First-principles data

| formula | symmetry | lab value | method | volume [Å³/atom] |
|---|---|---|---|---|
| AlCu | P-6m2 | AlCu (C2/m): volume 14.03 Å³/atom (diffraction) | PET-OMAD-S (machine-learned potential) | 13.2 |
| CoFeMn2Ni10Pd2 | I4/mmm | - | GGA-PBEsol | 11.3 |
| Pb2SeTe | R-3m | - | PET-MAD-S 1.6 (machine-learned potential) | 32.4 |
| LaThIr6B4 | P6/mmm | - | PET-MAD-S 1.6 (machine-learned potential) | 13.9 |
| Pb2SnS2Se | C2 | - | GGA-PBE | 27.7 |
| Ge2MgO6Zn | R3 | - | SevenNet-0 (machine-learned potential) | 10.2 |
| Pd3Pt2NiSiGe2 | Pm | - | r²SCAN | 14.4 |
| Al4As3P | P-43m | - | r²SCAN | 22.3 |
| Co2MoSi2V | Pmn21 | - | PET-OMat-S (machine-learned potential) | 12.4 |
| SiWZr | P-62m | - | GGA-PBEsol | 16.5 |
| ZnSiN2 | R-3m | - | LDA | 8.4 |
| AgMg | R-3m | AgMg (Pm-3m): volume 16.85 Å³/atom (diffraction) | MACE-MPA-0 (machine-learned potential) | 18.5 |
| BHf8N3O4 | R-3m | - | MACE-MPA-0 (machine-learned potential) | 12.0 |
| Al2Ni | C2/c | - | MEAM (force field) | 13.3 |
| cubic perovskite lead(II) titanate | - | PbTiO3 (P4mm): volume 12.62 Å³/atom (298 K, diffraction) | r²SCAN | 12.2 |
| VNbSe4 | Cmmm | - | GGA-PBEsol | 21.1 |